Compound, Symmetry, Case, Functional, Mean atomic volume [Å3/atom], observed
MgPdGa, P-6m2, -, PBEsol, 16.2, -
Ba2LaNbO6, "C2/m, No. 12", +2% [100] uniaxial strain, r2SCAN, 16.3, "unstrained Ba2LaNbO6 (C2/m): volume = 15.61 Å³/atom (300 K, diffraction)"
SrMgAuGa, "R3m, No. 160", -, LDA, 23.6, -
CaSrF2, R-3m, -, PET-MAD-S 1.6 (machine-learned potential), 21.8, -